Benchmark for CeRh3B2 (P6/mmm)

Debye temperature
- calculated, r2SCAN: 462 K
- measured: 432 K (calorimetric, T^3 term of low-temperature specific heat)

Lattice constant c
- calculated, PBEsol: 3.072 Å
- measured: 3.08 Å (diffraction)
- measured: 3.09 Å (diffraction)
- measured: 3.085 Å (CeCo3B2 type)

Volume
- calculated, r2SCAN: 13.32 Å³/atom
- calculated, PBE: 13.45 Å³/atom
- measured: 13.46 Å³/atom (diffraction)
- measured: 13.34 Å³/atom (diffraction)

Net moment
- calculated, r2SCAN: 0.155 μB/atom
- calculated, PBE: 0.115 μB/atom
- measured: 0.075 μB (saturation moment per atom, hexagonal CeCo3B2-type, magnetic susceptibility)
- measured: 0.0617 μB (saturation moment per atom, magnetization)
- measured: 0.06667 μB (saturation moment per atom, hexagonal, quoted from earlier experiments)
- measured: 0.067 μB (saturation moment per atom, CeCo3B2 type, 4.2 K)

Band gap
- calculated, PBE: 0.00 eV
- calculated, r2SCAN: 0.00 eV
- measured: 0 eV (a metal, no gap)

Lattice constant a
- calculated, PBEsol: 5.417 Å
- measured: 5.474 Å (CeCo3B2 type)
- measured: 5.469 Å (diffraction)